Calculated properties

IrPt2Ni9 in P4/mmm, no. 123, point defect Au(Ir), substituted fraction x = 1/4 | GGA-PBEsol | electronic DOS in a window of about ±0.4 eV centered on the Fermi energy: 1.546 states/eV per atom | electron spin polarization in an energy window around EF: -39.06 % | maximum local spin moment: 0.661 μB
CaIr2Sn2 in P4/nmm, neutral Sn-on-Ir antisite (5-fold site), 30-atom cell | HSE | electronic DOS in a window of about ±0.4 eV centered on the Fermi energy: 0.312 states/eV per atom
Ta8Pt(1 0 0) slab in I4/mmm, no. 139, 9.6 Å thick film | GGA-PBEsol | electronic DOS in a window of about ±0.2 eV centered on the Fermi energy: 1.093 states/eV per atom
MgPt5Ag2(1 0 0) slab in I4/mmm, no. 139, 9.8 Å thick film | HSE (remark: doubtful: it includes the strain energy of another functional's geometry) | surface formation energy: 1.6 J m⁻²
Ca2PdAu in P4/mmm, no. 123 | optB88-vdW | electronic DOS in a window of about ±0.4 eV centered on the Fermi energy: 0.439 states/eV per atom
HfTi3P2 in I4mm | SevenNet-0 (machine-learned potential) | elastic tensor component C44: 60.46 GPa | νH: 0.317 | longitudinal wave velocity of the polycrystalline aggregate: 5.797 km s⁻¹ | isotropic aggregate VS: 3.000 km s⁻¹ | ΘD (elastic): 401.6 K
1T-NbS2 in P-3m1 | HISS | electronic DOS in a window of about ±0.4 eV centered on the Fermi energy: 0.435 states/eV per atom
Ga7PAs6 in Cm | r²SCAN | unit-cell edge length a: 17.36 angstrom | b lattice parameter: 3.988 angstrom | c-axis lattice parameter: 9.758 angstrom
YTe2(1 0 0) slab in P4/nmm, no. 129, 19.7 Å thick film | HSE | calculated band-gap energy: 0.0 eV
hexagonal Ga2S3 in P61, Li substituting for Ga (site 1 of 2), 1 in 12 | GGA-PBEsol | calculated maximum bandgap in the neighbourhood of the Fermi energy: 1.763 eV | calculated ε(lowest unoccupied) − ε(highest occupied): 1.763 eV; vs experiment: undoped Ga2S3 (monoclinic, Cc): band gap = 3.05 eV (single crystal, 300 K, thermoreflectance)
Fe5Co6Si(0 0 1) slab in Immm, no. 71, 17.7 Å thick film | HSE | net magnetic moment μ: 2.2 μB per atom
BaMn2PAs in I4mm, no. 107 | GGA-PBEsol (remark: without LO-TO splitting) | ω_max(Γ): 382 1/cm
BaB2VO6 in R-3, no. 148, point defect Hg(B), substituted fraction x = 1/8 | WC | total magnetization of the cell: 3 μB | maximum local spin moment: 1.016 μB
SrMg11Pt in C2/m, no. 12, point defect La(Sr), substituted fraction x = 1/4 | vdW-DF-C09 | electronic DOS in a window of about ±0.4 eV centered on the Fermi energy: 0.490 states/eV per atom
SrVAlS4 in P4/nbm, no. 125 | GGA-PBEsol | E_form: -1.3 eV/atom
Al3PAs2 in Imm2, (010) surface, 6.0 Å film | GGA-PBEsol | valence band maximum below the vacuum level: 5.6 eV